Crystal  Space group  System  Functional  Remark  Result  observed
tetragonal TaRuRhGa  I-4m2  (100)-oriented surface, d_slab = 4.1 Å  HSE06  -  work function 4.41 eV  -
SrMg2In6  Immm  neutral In vacancy (5-fold site), 36-atom cell, from the pure elements  LDA  doubtful: it includes the strain energy of another functional's geometry  defect formation energy 0.94 eV  -
tetragonal Ba2Mg4Sn3Sb  P-4m2  -  vdW-DF3-opt1  doubtful  density of states within about 0.4 eV of the Fermi level 0.245 states/eV per atom  -
tetragonal Ni5GaSe8  I-4m2  point defect V_Ni (q = 0) (6-fold site), cell size N_atoms = 28  HSE03  -  density of states within about 0.4 eV of the Fermi level 0.502 states/eV per atom  -
rhombohedral InAlTe2  R3m  -  BEEF-vdW  -  calculated band gap 0.00 eV  -
tetragonal FePdNi  I4mm  point defect V_Fe (q = 0), cell size N_atoms = 27  r²SCAN  -  density of states within about 0.4 eV of the Fermi level 0.721 states/eV per atom; spin polarisation near the Fermi level -57.47 %; net spin moment of the cell 34.48 μB; largest spin moment on one atom 3.302 μB  -
In2GaAs2Sb  Pmm2  Sn substituting for Ga (next to 4 As), 1 in 4  LDA  -  substitution energy 0.76 eV  -
Be2ZnTe3  Cc  (010) surface, 6.1 Å film  HISS+SOC  -  ionization potential 5.95 eV  -
rhombohedral MoNi2Si3  R3m  point defect Ga_Si (site 2 of 3), substitution level 1/12  PBEsol  -  substitution energy 0.11 eV  -
IrCu3  R-3m  (11-20) surface, 6.5 Å film  HSE06  -  density of states within about 0.2 eV of the Fermi level 0.408 states/eV per atom  -
hexagonal Zr4AlN3  P6_3/mmc  point defect Al_N (q = 0) (site 2 of 2), pure-element reservoirs, 48-atom supercell  PET-MAD-S 1.6 (machine-learned potential)  -  defect formation energy 6.67 eV  -
Mg2Au2Ag  P4/mbm  neutral Mg-on-Ag antisite, 30-atom cell  r2SCAN+SOC  -  density of states within about 0.4 eV of the Fermi level 0.277 states/eV per atom  -
cubic YAg2Al  Fm-3m  -  LDA  -  density of states within about 0.2 eV of the Fermi level 0.379 states/eV per atom; mean Fermi velocity 6.676 10⁵ m/s  -
ilmenite-type LiNbO3  R-3  vanadium-for-niobium substitution, substitution level 1/8  AM05  doubtful: it includes the strain energy of another functional's geometry  substitution energy 1.11 eV  -
CoPt3  Pm-3m  -  HSE12  -  density of states within about 0.4 eV of the Fermi level 0.477 states/eV per atom; spin polarisation near the Fermi level -5.46 %; largest spin moment on one atom 2.550 μB  ordered moment = 1.64 μB (for Co, polarized neutron diffraction)
monoclinic InAl5As5Sb  Pm  point defect Si_As (site 2 of 5), substitution level 1/20  PBEsol  -  substitution energy 1.59 eV  -